First-principles data

| Crystal | Symmetry | Case | Method | Remark | Calculated band-gap energy [eV] | observed |
|---|---|---|---|---|---|---|
| B3N2As | I-4m2 | - | HSE | - | 1.6 | - |
| tetragonal Ga$_3$P$_2$Sb | No. 119 | at the lattice parameters of Ga$_3$P$_2$As | HSE06@PBE | - | 1.3 | Ga3P2Sb (alloy, F-43m): band gap 1.65 eV (film) |
| tetragonal rubidium azide (RbN$_3$) | No. 123 | at 8 GPa | PBE0 | - | 5.8 | - |
| wurtzite zinc oxide | No. 186 | at 7.5 GPa | HSE06@PBE | - | 2.7 | ZnO (P63mc) at ambient pressure: band gap 3.2 eV (300 K) |
| zinc blende cadmium selenide | No. 216 | - | HSE | - | 1.5 | band gap 1.7 eV (zincblende, 300 K) |
| 2H-SiC | P63mc | +1.6% biaxial strain in the (0001) plane | GFN1-xTB (tight binding) | - | 2.8 | unstrained SiC (2H, P63mc): band gap 3.2 eV |
| NaCl-type calcium sulfide | - | - | PBE0 | - | 4.3 | band gap 4.4 eV (indirect) |
| hexagonal zirconium hafnium carbide (ZrHfC$_2$) | No. 187 | at the lattice parameters of ZrWC$_2$ | SCAN | - | 0.0 | - |
| vacancy-ordered double perovskite cesium hexachlorotitanate | - | (001) biaxial strain, ε = +0.8% | GLLB-SC | - | 4.0 | Cs2TiCl6 (Fm-3m): optical gap 2.54 eV (film, optical absorption onset) |
| cesium silver antimony bromide double perovskite | - | - | HSE06@PBE | - | 1.6 | band gap 1.64 eV (double perovskite, indirect) |
| rhombohedral CsO$_3$Br | No. 160 | - | PBE+D3 | - | 3.9 | - |
| tetragonal sodium lithium chloride (NaLiCl$_2$) | No. 123 | - | GW (G0W0 from PBE) | - | 8.3 | - |
| rock salt lithium chloride | No. 225 | (110) biaxial strain, ε = +3% | GW (G0W0 from PBE) | - | 8.6 | unstrained LiCl (rock salt, Fm-3m): band gap 9.4 eV (mostly low-temperature values) |
| orthorhombic intermetallic Sr$_2$Sn | No. 62 | - | GGA-PBEsol | doubtful: the gap is so narrow that the bands may be crossed or inverted | 0.1 | - |
| trigonal GaSrSiH | No. 156 | - | HSE06@PBE | - | 0.9 | - |
| cubic perovskite CsCaBr3 | Pm-3m | - | PBE+D3(BJ)+SOC | - | 4.5 | - |